Computed values

## Rb$_2$TeS$_2$ in Cmc2$_1$, orthorhombic, +2% (001) biaxial strain
PBEsol results
remark: doubtful
static dielectric constant: 11.6

## ordered In$_{0.4}$Ga$_{0.6}$As$_{0.6}$Sb$_{0.4}$ in R3m, rhombohedral
MACE-MPA-0 (machine-learned potential) results
elastic constant C44: 18.83 GPa
Poisson's ratio (Hill average): 0.303
Vickers hardness (empirical estimate): 3.206 GPa
longitudinal speed of sound in a polycrystal: 3.779 km/s
transverse speed of sound in a polycrystal: 2.009 km/s
elastic Debye temperature: 218.5 K

## Bi$_2$O$_2$Te in I4/mmm, tetragonal, +2% axial strain in the [001] direction
AM05+SOC results
density of states within about 0.2 eV of the Fermi level: 0.102 states/eV per atom

## monteponite (CdO), -0.8% axial strain in the [001] direction
r²SCAN results
volume: 13.0 Å³/atom
observed: unstrained CdO (Fm-3m): volume = 12.94 Å³/atom (diffraction)

## TaCoCu4 in F-43m, on the lattice of TaIrCu4
HSE06 results
remark: doubtful: the cells may be in different spin or electronic states, so their differences needn't come from the stated change
net magnetic moment: 0.23 μB/atom

## ordered Mg$_{0.5}$Zn$_{0.5}$O in P3m1, trigonal
RPA@r2SCAN results
formation energy: -2.35 eV/atom

## Nb2TiSiC4 in P3m1, +4.5% shear strain between [1-100] and [0001]
HSE06 results
calculated band gap: 0.00 eV

## Ga$_2$Al$_3$CoNb$_3$ in P$\bar{6}$2m, hexagonal, at the lattice parameters of Nb$_3$CoAl$_3$Si$_2$
HSE06 results
net magnetic moment: 0.24 μB/atom